Simulation summary

Calculations on tetragonal rutile SnO2 with HSEsol yield a calculated minimum direct energy gap of 2.328 eV. Experiment gives it a band gap of 3.6 eV (tetragonal).
Calculations on a sheet of orthorhombic SiP in Cmc21 (2 layers) with DFT-HSE06 yield a calculated minimum direct energy gap of 2.293 eV. As measured, bulk SiP (Cmc21) has a band gap of 1.71 eV.